Simulation summary

formula & symmetry & case & theory & remark & result & experimental value \\
\hline
FeB4 & Pnnm & - & DFT (r2SCAN) & - & compression modulus 283 GPa & bulk modulus 252 GPa (orthorhombic Pnnm, 300 K, single crystal X-ray diffraction in diamond anvil cell) \\
orthorhombic Bi$_2$Se$_3$ & No. 62 & - & r²SCAN+rVV10 & - & formation energy -0.4 eV/atom & Bi2Se3 (tetradymite type, R-3m): formation enthalpy -140 kJ/mol (273 K) \\
chalcopyrite-type CuPN$_2$ & - & (213) slab & r²SCAN+rVV10 & may be polar & surface energy per unit area 1.9 J/m² & - \\
V$_3$SiC$_2$ & No. 194 & - & DFT (PBEsol) & - & compression modulus 241 GPa & - \\
olivine-type NaTbGeO$_4$ & - & - & DFT (r2SCAN) & 4f levels left out & theoretical energy gap 4.3 eV & - \\
Zr$_3$WN$_6$ & No. 36 & - & hybrid DFT (HSE06) & - & theoretical E$_g$^dir 2.90 eV & - \\
ScSnO & No. 129 & (001) slab & DFT (r2SCAN) & on the Sc side of (001), next to Sc & r2SCAN activation energy for dissociation of adsorbed NH$_3$ 0.76 eV; E$_{ads}$(dissociated NH$_3$, adjacent fragments, r2SCAN) -2.00 eV; transition-state energy E$_{TS}$ for dissociative adsorption of NH$_3$ (r²SCAN) -0.418 eV & - \\
Sc3Te & Cmcm & (131) surface & DFT (PBEsol) & - & vacuum work function 3.4 eV & - \\
ErSiH & No. 63 & - & DFT (r2SCAN) & 4f moments left out & net spin moment 0.0 Bohr magnetons per atom & - \\
double perovskite Ba$_2$MgWO$_6$ & No. 225 & - & r²SCANh & - & average volume per atom 13 Å3/atom & volume 13.35 Å³/atom (diffraction) \\
rutile TiO2 & P42/mnm & - & DFT (r2SCAN) & - & ρ$_{calc}$ 4.25 g cm⁻³; decomposition energy (negative if stable) 14 meV per atom; cohesive energy of the solid 6.77 eV/atom & density 4.23 g/cm³ (rutile, natural mineral), cohesive energy 458 kcal/mol (rutile) \\
NaSmTe2 & R-3m & - & r²SCAN+rVV10 & 4f moments left out & net spin moment 0.0 Bohr magnetons per atom & - \\
Ni$_4$Cu$_5$ & No. 164 & - & r²SCAN+rVV10 & - & ρ$_{calc}$ 9.38 g cm⁻³; decomposition energy (negative if stable) 14 meV per atom; cohesive energy of the solid 4.46 eV/atom; DOS at the Fermi level 0.67 per eV per atom & - \\
Hf3Co2Zn3 & Cmcm & (010) surface & DFT (r2SCAN) & - & vacuum work function 3.7 eV & - \\
Fe$_5$Ga & No. 65 & interstitial F atom (F$_{i}$) & DFT (r2SCAN) & - & E$_b$ of one added F atom 0.12 eV; relaxation volume of one F interstitial 15.7 Å^3; F-induced change in net cell magnetic moment (one atom added) 1.33 μB & - \\
willemite (Zn$_2$SiO$_4$) & - & Al-for-Si substitution (Al$_{Si}$) & the study of a defect (r²SCAN, against HSE06's band edges, with one trapped carrier's self-interaction removed) & - & defect formation energy at mid-gap under the most favorable growth conditions 1.39 eV & - \\
Ru2TiSi & Fm-3m & (311) surface & DFT (r2SCAN) & - & surface energy per unit area 3.1 J/m² & - \\
MnCo$_2$Al$_4$ & No. 166 & (11$\bar{2}$0) slab & DFT (r2SCAN) & - & vacuum work function 4.7 eV & - \\
Tm$_2$V$_2$O$_7$ & No. 227 & - & DFT (r2SCAN) & - & compression modulus 220 GPa & - \\
CoNi3Ge4 & Pm & (11-1) surface, no spin & DFT (PBEsol) & - & surface energy per unit area 1.7 J/m² & - \\
wurtsalt ZnZrN$_2$ & No. 156 & (11$\bar{2}$0) slab & r²SCAN+rVV10 & a learned potential puts a cut that couldn't be used 0.16 J/m² lower & CBM depth below vacuum (semi-local functional) 1.86 eV; semi-local DFT ionization potential (IP) 4.33 eV & - \\
SrPtGa & No. 198 & - & DFT (r2SCAN) & - & formation energy -0.9 eV/atom & - \\
DyAgO2 & R-3m & - & r²SCAN, harmonic & - & min. optical phonon freq. at Γ (DFT-r2SCAN, neg. if imag.) 79 cm⁻¹; highest Γ-point phonon frequency without LO-TO splitting (r2SCAN) 614 cm⁻¹; ω$_{min}$ at cell-doubling q-points (r2SCAN, negative if imaginary) 22 cm⁻¹; r2SCAN imaginary soft-mode frequency (most negative value, 0 if none) 0 cm⁻¹; phonon cutoff frequency from r2SCAN 654 cm⁻¹; avg. phonon freq. (DFT, r2SCAN) 269 cm⁻¹ & - \\
Ga2V3O8 & Cmce & (110) surface & DFT (r2SCAN) & - & surface energy per unit area 1.3 J/m² & - \\
ZrGaGe & No. 63 & - & DFT (r2SCAN) & - & γ (most stable face and termination) 1.13 J/m²; Φ (lowest-energy face, lowest-energy termination) 4.02 eV & - \\
Li2In2SiS6 & Cc & - & DFT (r2SCAN) & - & formation energy -1.0 eV/atom & - \\
Ti$_3$NbIn$_2$ & No. 65 & (100) slab & DFT (r2SCAN) & on (100), N next to Nb and Ti, H to Ti & r2SCAN activation energy for dissociation of adsorbed NH$_3$ 0.59 eV; transition-state energy E$_{TS}$ for dissociative adsorption of NH$_3$ (r²SCAN) -0.57 eV; E$_{ads}$(dissociated NH$_3$, adjacent fragments, r2SCAN) -1.90 eV & - \\
Cu$_2$CdSnSeS$_3$ & No. 8 & (10$\bar{1}$) slab & r²SCAN+rVV10 & may be polar & surface energy per unit area 0.6 J/m² & - \\
Pb$_{24}$Ti$_7$SiO$_{40}$ & No. 1 & - & r²SCANh & - & average volume per atom 18 Å3/atom & - \\
MnSc$_7$In$_8$Se$_{16}$ & No. 12 & - & HSEsol & - & theoretical energy gap 0.0 eV & - \\
Sc$_3$Cu$_2$Ag & No. 123 & - & r²SCAN+rVV10 & - & average volume per atom 18 Å3/atom & - \\
HfTaB2 & Amm2 & (001) surface & the study of adsorption in BEEF-vdW (on RPBE's structures) & - & σ$_{BEEF}$-vdW(ΔE$_{ads}$(H)) 0.09 eV & - \\